Simulation summary

Task: estimate the HSE06@PBE result for a sheet of InGaSeTe (space group Cm) (1 layer) (remark: doubtful).
Answer: valence band maximum below the vacuum level 5.79 eV

Q: What does GGA-PBEsol give for Al$_2$PSb(11$\bar{2}$0) (space group P3m1) (10.2 Å film)?
A: The valence band maximum below the vacuum level is 4.96 eV.

Task: estimate the HSE06@PBE result for GaAlN$_2$(11$\bar{2}$0) (space group P3m1) (4.7 Å film).
Answer: valence band maximum below the vacuum level 6.27 eV

Task: estimate the PBE+D3(BJ) result for a sheet of BiSbTe3 (space group R3m) (2 layers) (remark: doubtful).
Answer: valence band maximum below the vacuum level 4.78 eV

Task: estimate the PW91 result for CdZnO$_2$(110) (space group P4/mmm) (4.5 Å film).
Answer: valence band maximum below the vacuum level 4.58 eV

Q: What does GGA-PBE give for Li$_2$ClBr(11$\bar{2}$0) (space group P3m1) (16.0 Å film)?
A: The valence band maximum below the vacuum level is 7.16 eV.

Q: What does GGA-PBEsol give for GaNbO$_4$(001) (space group C2/m) (18.9 Å film)?
A: The valence band maximum below the vacuum level is 6.98 eV.

Q: What does GGA-PBEsol give for MgZnPI(11$\bar{2}$0) (space group P3m1) (4.3 Å film)?
A: The valence band maximum below the vacuum level is 5.60 eV.

Q: What does GGA-PBEsol give for the (11-20) surface of InGa4As5 (space group R3m) (4.1 Å film)?
A: The valence band maximum below the vacuum level is 5.22 eV.

Task: estimate the DFT-LDA result for Sr$_2$ScVO$_6$(100) (space group I4/m) (8.3 Å film).
Answer: valence band maximum below the vacuum level 6.06 eV

Task: estimate the GGA-PBE result for SnGeSiN$_4$(100) (space group P2$_1$/m) (14.2 Å film).
Answer: valence band maximum below the vacuum level 4.97 eV

Q: What does vdW-DF-cx give for a sheet of rhombohedral WS$_2$ (2 layers) (remark: doubtful)?
A: The valence band maximum below the vacuum level is 5.32 eV.
In the lab, WS2 (R3m) shows an ionisation energy of 5.74 eV (film, 1 layer).